DFT results

simple cubic Bi was studied in r²SCAN+rVV10, where its volume equals 33.8 Å³/atom. In the lab, Bi (R-3m) shows a volume of 35.38 Å³/atom (diffraction). Within PBE, Ti4ON4 [I4/m, no. 87] (spin-restricted) is found to have a formation energy of -1.82 eV/atom. Within r²SCAN, SnFe4Hf [F-43m, no. 216] is found to have a magnetic moment of 1.58 μB/atom. MnSiB2O6 [R-3, no. 148] (u: 6.8, double counting: following, kelvin: 600) was studied in PBEsol+DMFT at 600 K with U = 6.8 eV and no U on the anions, where its magnetic ions' share of the states at the poorer edge of the gap by DMFT, taken as 0 if there is no gap or a wide band sets it equals 13 %. Within r²SCAN, InCo2Se4 [P-42m, no. 111] is found to have a magnetic moment of 0.00 μB/atom. Within RPBE against the same structure, α-MoO3 [Pnma] (compare: structure) is found to have an energy in RPBE above the lower structure in its try's report of 22 meV per atom. Within r²SCAN, Cu4B4S7 [C2] is found to have a density of 4.22 g/cm³ and a cohesive energy of 4.30 eV/atom. InK4Br5 [I4/m, no. 87] was studied in HSEsol, where its formation energy equals -1.64 eV/atom. Within PBEsol, AlV2Nb [Fm-3m, no. 225] is found to have a formation energy of -0.14 eV/atom. Within r²SCAN+rVV10, Zn4KP3 [R-3m, no. 166] is found to have a density of 4.16 g/cm³ and a cohesive energy of 2.68 eV/atom. Within HSE06, AlLi3S3 [P2_1, no. 4] is found to have a computed band gap of 4.97 eV. ordered Cs0.5Rb0.5FeO2 [P2_1, no. 4] was studied in r²SCAN+U, where its density equals 4.60 g/cm³ and its energy above competing phases equals -2 meV/atom. Within r²SCAN+rVV10, CrMnO4 [Cmcm, no. 63] is found to have a volume of 11.8 Å³/atom. Experimentally, it has a volume of 12.84 Å³/atom (298 K, diffraction). Within r²SCAN, ThGeTe [I4/mmm, no. 139] is found to have a volume of 27.5 Å³/atom. CoZr2H5 [I4/m, no. 87] was studied in r²SCAN, where its volume equals 8.5 Å³/atom. In experiments on CoZr2H5 (P4/ncc), the volume is 8.40 Å³/atom (diffraction). Within r²SCAN, PaThN2 [R-3m, no. 166] is found to have a volume of 16.1 Å³/atom. BaLiI3 [Cmcm, no. 63] was studied in r²SCAN, where its volume equals 37.1 Å³/atom. Within r²SCAN, BiNa3O4 [Pmn2_1, no. 31] is found to have a density of 4.26 g/cm³, an energy above competing phases of 116 meV/atom and a cohesive energy of 3.52 eV/atom. Within r²SCAN, La3PbC [Pm-3m] is found to have a volume of 28.8 Å³/atom. Zn2CaP2 [P-3m1, no. 164] was studied in PBE, where its magnetic moment equals 0.00 μB/atom. Au2Ag2LuLa [Imm2, no. 44] was studied in r²SCAN, where its formation energy equals -0.54 eV/atom. Within r²SCAN+rVV10, La2PoI2 [R-3m, no. 166] is found to have a formation energy of -1.56 eV/atom. MnF2 [I4/m] was studied in r²SCAN+U, where its bulk modulus equals 44 GPa. When MnF2 (rutile, P42/mnm) is measured, the bulk modulus is 88.8 GPa (300 K, adiabatic, Hill average of single-crystal constants, pulse ultrasonic). γ-FeO2H [Cmc2_1, no. 36] was studied in r²SCAN+rVV10, where its formation energy equals -1.45 eV/atom. As measured, it has a formation enthalpy of -1.424 eV per atom (at 298 K, by acid-solution calorimetry).